DFT results

ThOsSi₃ (I4mm, #107) / DFT-HSE06 (remark: doubtful: it includes the strain energy of another functional's geometry) / ΔHf -0.8 eV/atom
NbNi₄Al₅ (P4/mmm, #123), (101)-oriented surface, 8.4 Å thick film / optB86b-vdW / work function Φ 4.5 eV
Ru₄FeGa₅ (P4/mmm, #123), (101)-oriented surface, 11.7 Å thick film / DFT-PBEsol / work function Φ 4.2 eV
ScZrIn, (100) film, about 8 Å thick / DFT-r2SCAN / electronic DOS in a window of about ±0.2 eV centered on the Fermi energy 1.004 states/eV per atom
RhCo₂Pt, (100) film, ~7 Å thick, outermost Co replaced by Al / PBEsol+DMFT / maximum dynamically screened moment of a d shell in the paramagnetic state 1.100 Bohr magnetons / max. instantaneous d moment 1.712 Bohr magnetons / quasiparticle mass enhancement 1/Z 2.172
MgHg2Te3 (Cmc21) / DFT-r2SCAN / hole effective mass (harmonic mean over directions) 0.195 m_0
h-gallium telluride, Cl-on-Ga substitution (Cl_Ga), 1/16 substitution / SG4 (remark: doubtful: it includes the strain energy of another functional's geometry) / substitution energy E_sub 0.9 eV
RbNaHg₂Br₆ (R3̄, #148) / DFT-PBEsol / Hill shear modulus 4.65 GPa / modulus of elasticity (Hill average) 12.27 GPa / elastic constant C11 22.10 GPa / elastic constant C12 11.27 GPa / elastic constant C13 5.29 GPa
vacancy-ordered double perovskite cesium tellurium chloride / DFT-HSE06 / mean atomic volume 34 Å^3/atom [measured: volume 31.69 Å³/atom (diffraction)]
Cs₂Rh₂NiS₄ (Fmmm, #69) / DFT-r2SCAN (remark: doubtful) / bulk modulus B 26 GPa
stannite CZTS / DFT-HSE06 / a 5.434 Å / unit-cell parameter c 10.94 Å [measured: a = 5.434, c = 10.856 Å (single crystal, single-crystal diffraction)]
CoVS₃ (P2₁/m, #11), (100)-oriented surface, 17.5 Å thick film / DFT-PBEsol (remark: doubtful: the average over energy may be far from the value at the Fermi level itself, and can even change the other way) / electronic DOS in a window of about ±0.2 eV centered on the Fermi energy 0.598 states/eV per atom